cubic Laves phase ZrNi2
functional: PBE
volume: 14.1 Å³ per atom
experiment: volume = 13.84 Å³/atom (diffraction)

Cu2Te in Fm-3m
functional: PBEsol+D3(BJ)
volume: 17.6 Å³ per atom

ScCu2GaO4 in P-3m1, at 12 GPa
functional: r2SCAN
volume: 11.0 Å³ per atom

ZnO in P4/nmm
functional: PBE+D3(BJ)
volume: 13.4 Å³ per atom
experiment: ZnO (P63mc): volume = 11.80 Å³/atom (diffraction)

rock-salt LuTe in Fm-3m
functional: r2SCAN+D4
volume: 26.9 Å³ per atom
experiment: volume = 26.48 Å³/atom (diffraction)

Al4O5 in Cmcm
functional: MACE-MPA-0 (machine-learned potential)
volume: 9.9 Å³ per atom

ScVSi2 in Pmn21, -1% biaxial strain in the (001) plane
functional: PET-MAD-S 1.6 (machine-learned potential)
volume: 15.0 Å³ per atom

ordered PtGe0.5Si0.5 in Pmma, +1.5% equibiaxial strain in (001)
functional: PET-OMat-S (machine-learned potential)
volume: 16.1 Å³ per atom

NiRh2Al5 in Pmm2
functional: PBE
volume: 14.3 Å³ per atom

Sc2AlInN4 in P2/m
functional: PBEsol
volume: 10.9 Å³ per atom

Al2SiO5 in C2/c
functional: MACE-MPA-0 (machine-learned potential)
volume: 8.7 Å³ per atom
experiment: Al2SiO5 (P-1): volume = 9.13 Å³/atom (diffraction)

GeSi5N8 in I-4, -3% uniaxial strain along [110]
functional: PBEsol
volume: 9.7 Å³ per atom